Calculated properties

Compound & Symmetry & System & expt. & Functional & Remark & Result \\
\hline
(001) CrB-type SiSr surface & Cmcm, #63 & 12.1 Å slab & - & PBEsol & doubtful: it includes the strain energy of another functional's geometry & surface energy 0.72 J/m² \\
(11-20) AlGaN2 surface & P3m1, #156 & 9.5 Å slab & - & PBE0@PBE & - & EA 2.88 eV \\
SnGeO4 & P21212 & - & - & PBE & - & cell parameter a 4.569 Å; b 5.104 Å; length of lattice vector c 5.625 Å; ρ 6.464 g/cc; mean distance to the closest neighbouring atom 1.945 Å; minimum interatomic distance 1.904 Å \\
Ag2S & Cmcm & (010) surface, 3.5 Å film & Ag2S (P21/c): electron affinity 3.66 eV & r2SCAN & - & EA 3.35 eV \\
TiMoN & I41md & (110) surface, 4.4 Å film & - & PBE & - & DOS within ~0.2 eV of EF 1.018 states/eV per atom \\
C4Hf5N & R-3m, #166 & neutral native carbon interstitial (C_{i}), calculated in a cell of 30 atoms & - & r2SCAN & - & DOS within ~0.4 eV of EF 0.189 states/eV per atom \\
Mg2SeTe & P-6m2 & - & - & PBE & - & highest Γ-point phonon frequency of the simulation cell 329.5 cm⁻¹ \\
(001) alpha-Si2Sr surface & - & 8.2 Å slab & bulk Si2Sr (P4132): band gap 0.04 eV (infrared optical conductivity) & r2SCAN & - & calculated energy band gap 0.00 eV \\